First-principles data

formula	symmetry	case	expt.	theory	calculated Eg [eV]
CaPt5	P6/mmm, No. 191	-	-	GGA-PBE	0.00
HgZnS2	P63mc, No. 186	-	-	HSE06	1.43
MgZnO2	R-3m, No. 166	-	Mg0.5Zn0.5O (alloy): band gap 4.5 eV (film, metastable solid solution)	HSE06+D3(BJ)	4.44
CaF2-type cobalt disilicide	-	(111)-oriented surface, 6.1 Å film	-	GGA-PBE	0.00
tetragonal cesium superoxide	-	(001)-oriented surface, 17.9 Å film	-	GGA-PBE	0.00
stishovite (SiO2)	P42/mnm	(100) surface, 6.3 Å film	bulk SiO2 (P42/mnm): optical gap 8.75 eV (single crystal, 290 K, optical absorption threshold)	r2SCAN+rVV10	5.37
rock-salt NaCl	Fm-3m, No. 225	-	band gap 8.5 eV (NaCl structure, approximate value)	HSEsol	6.40
Ni6CuInAu4	Pmm2, No. 25	-	-	GGA-PBE	0.00
vacancy-ordered double perovskite Cs2PtBr6	Fm-3m	-	optical gap 1.88 eV (powder)	PBE0@PBE	3.06
beta-cuprous chloride	-	(11-20)-oriented surface, 5.7 Å film	bulk CuCl (γ): band gap 3.4 eV (direct)	PBE+D3(BJ)	2.14
NaAg3Ge2S6	P1, No. 1	-	-	r²SCAN	1.36
AlH3	R-3c	(11-20) surface, 8.8 Å film	bulk AlH3 (R-3c): optical gap 3.72 eV (powder, UV-vis diffuse reflectance absorption edge)	GGA-PBE	2.23
WMoO6	Amm2, No. 38	sheet, 1 layer	-	HSE06	1.02
GaTa4Se8	F-43m	-	band gap 0.2 eV (single crystal, pristine insulating state, approximate, scanning tunnelling microscopy)	r2SCAN+rVV10	0.00
theta-aluminum oxide	-	(100)-oriented surface, 11.5 Å film	bulk Al2O3 (θ, C2/m): band gap 7.4 eV	GGA-PBEsol	4.32
HZO	P21, No. 4	(100)-oriented surface, 10.1 Å film	-	PW91	3.42
Ta2C	-	(11-20) film, about 8 Å thick	-	r²SCAN	0.00
ScInN2	P4/mmm, No. 123	-	-	GGA-PBEsol	0.60
Li2TaNbO6	C2, No. 5	-	-	optB88-vdW	3.51
HfTiSi2O8	Imm2, No. 44	-	-	r2SCAN+rVV10	2.29
cubic SrSnO3	Pm-3m	-	SrSnO3 (orthorhombic perovskite, Pnma): band gap 4.27 eV (indirect)	PBE0@PBE	3.84
Ga2AlAs3	Imm2, No. 44	(010)-oriented surface, 12.2 Å film	-	PBE0@PBE	2.28
Ga2AlAsSb2	Imm2, No. 44	(010)-oriented surface, 8.6 Å film	-	GGA-PBE	0.77
Al3P2As	P3m1, No. 156	(11-20)-oriented surface, 9.8 Å film	-	GGA-PBE	0.88
CrSi2	P6422	(0001) surface, 10.5 Å film	bulk CrSi2 (P6222): band gap 0.3 eV (approximate)	LDA	0.00
diamond (carbon)	-	-	band gap 5.45 eV (diamond, 298 K)	HSE06@PBE	5.25
Ga3Al2InN6	P31m, No. 157	-	-	GGA-PBEsol	2.08
KSb2	C2/m	(010) surface, 6.3 Å film	-	HSE06@PBE	0.15
MgPbSSe	R3m, No. 160	(11-20)-oriented surface, 4.0 Å film	-	HSE06	3.30
β-silicon nitride	-	-	Si3N4 (amorphous): band gap 5.0 eV (stoichiometric)	HSE06@PBE	5.71
Al2HfO5	Cmcm, No. 63	-	-	mBJ	7.16
LAO	I4/mcm, No. 140	-	LaAlO3 (amorphous): band gap 5.6 eV	GGA-PBE	3.57